Calculated properties

TaGe (Immm) by MS2 → average DOS within approximately ±0.2 eV of the Fermi level 0.224 states/eV per atom, mean magnitude of the group velocity on the Fermi surface 4.069 10⁵ m/s
ordered Mo<sub>3</sub>Sn<sub>0.5</sub>Ge<sub>0.5</sub> (P4/mmm, no. 123) by rMS-RPBEl → average DOS within approximately ±0.2 eV of the Fermi level 0.898 states/eV per atom
rock-salt NpTe by HSE06 → average DOS within approximately ±0.2 eV of the Fermi level 1.646 states/eV per atom, spin polarization near E<sub>F</sub> 80.56 %, largest single-site spin moment (m<sub>max</sub>) 3.992 Bohr magnetons
Fe2AlB2 (Cmmm), +2.4% biaxial strain in the (001) plane by LDA → average DOS within approximately ±0.2 eV of the Fermi level 0.768 states/eV per atom, spin polarization near E<sub>F</sub> -0.68 %, largest single-site spin moment (m<sub>max</sub>) 0.740 Bohr magnetons [experiment: unstrained Fe2AlB2 (Cmmm): ordered moment 1.19 μB (powder, for Fe, 2 K, saturation magnetization per Fe atom)]
Au<sub>5</sub>Al (P4/mmm, no. 123) by HSE06 (remark: doubtful: it relaxed to a cell whose proportions differ from the given one's by over 8%) → average DOS within approximately ±0.2 eV of the Fermi level 0.229 states/eV per atom
La<sub>2</sub>AgGa (Fm-3m, no. 225) by optB86b-vdW → average DOS within approximately ±0.2 eV of the Fermi level 1.098 states/eV per atom, mean magnitude of the group velocity on the Fermi surface 2.718 10⁵ m/s
CaLaRh<sub>4</sub>Ge<sub>4</sub> (P4/mmm, no. 123) by optB86b-vdW+SOC → average DOS within approximately ±0.2 eV of the Fermi level 0.447 states/eV per atom
ScNi2 (Fd-3m), at 2.5 GPa by r2SCAN+rVV10 → average DOS within approximately ±0.2 eV of the Fermi level 0.655 states/eV per atom